Calculated properties

Formula, Space group, Case, Method, Remark, Result, experiment
UCoGa5, "P4/mmm, no. 123", -, PET-OMat-S (machine-learned potential), without LO-TO splitting, top optical phonon 246 cm-1, -
ordered ScGa0.5Al1.5, "R-3m, no. 166", -, HSE06, -, energy of formation -0.56 eV/atom, -
Pt3CuAl4, "Pmmm, no. 47", -, AM05, -, density of states within about 0.2 eV of the Fermi level 0.252 states/eV per atom, -
AlB2-type MnB2, -, -, AM05, -, density of states within about 0.4 eV of the Fermi level 0.275 states/eV per atom; largest spin moment on one atom 2.356 μB, "ordered moment 2.6 μB (for Mn, 77 K)"
MgZnSSe, "R3m, no. 160", +1% equibiaxial strain in (10-10), PBEsol, -, strain normal to the (10-10) plane -0.929 %, -
C12H10Cl2HgN2O4, "P-1, no. 2", -, PET-OMat-S+D3(BJ) (machine-learned potential), -, volume 11.3 Å³/atom, "volume 11.63 Å³/atom (298 K, diffraction)"
La3O, "P6322, no. 182", -, r2SCAN, -, volume 27.9 Å³/atom, -
Nb8Pt, "Fmmm, no. 69", -, PBEsol, -, elastic Debye temperature 346.1 K, -
Mg2Rh3Pt, R-3m, at 2.5 GPa, r2SCAN, -, density of states within about 0.2 eV of the Fermi level 0.593 states/eV per atom, -
As2S3O2, "C2/c, no. 15", -, rev-vdW-DF2, -, energy of formation -0.34 eV/atom, -
Fe5Sn, "P4/mmm, no. 123", -, MS1, -, energy of formation 0.08 eV/atom, -
BaLi4P2, "R-3m, no. 166", -, r²SCAN+rVV10, -, energy of formation -0.94 eV/atom, -
Zr3W2, "I4/mmm, no. 139", "+1.6% [001] uniaxial strain, lateral dimensions fixed", r2SCAN, -, mean distance to the nearest neighbour 2.859 Å; shortest distance from W to its first shell of neighbours 2.833 Å; longest distance from W to its first shell of neighbours 2.963 Å, -
TaMoS2Se2, -, ultrathin sheet, MS2, -, density of states within about 0.2 eV of the Fermi level 0.521 states/eV per atom, -
Nb4GaS8, F-43m, at 8 GPa, r2SCAN, -, volume 18.0 Å³/atom, "Nb4GaS8 (F-43m) at ambient pressure: volume 19.14 Å³/atom (293 K, diffraction)"
Nb2Co3Al, P4/mmm, +3% biaxial strain in the (110) plane, MACE-MPA-0 (machine-learned potential), -, "energy relative to the unstrained cell 20.25 meV/atom; mean in-plane stress, positive in tension 7.380 GPa", -
RbCuMnTe2, "I-4m2, no. 119", -2.4% [001] uniaxial strain, LDA, -, net moment 1.00 μB/atom, -
BiSbSe2Te, "P3m1, no. 156", -, evGW0@r²SCAN, -, calculated smallest direct gap 0.896 eV, "BiSbSe2Te (alloy, R-3m): band gap 0.16 eV (300 K, onset of infrared transmittance)"
Zr3NbMg2C2, P-6m2, -, HSE03, -, density of states within about 0.4 eV of the Fermi level 0.544 states/eV per atom, -
CsVSe2, C2/c, no spin, LDA, doubtful: it includes the strain energy of another functional's geometry, energy relative to the ferromagnetic start 12.26 meV per V atom, -
SbSe, "Imm2, no. 44", -1.5% equibiaxial strain in (010), TM, -, density of states within about 0.2 eV of the Fermi level 0.078 states/eV per atom, -
BeHg4Se5, "I-4, no. 82", -, PBEsol, -, volume 26.0 Å³/atom, -
TiTaFeRh, F-43m, -, LDA, -, volume 13.9 Å³/atom, -
SnReS4, P3m1, -, optB88-vdW, -, density of states within about 0.2 eV of the Fermi level 0.338 states/eV per atom, -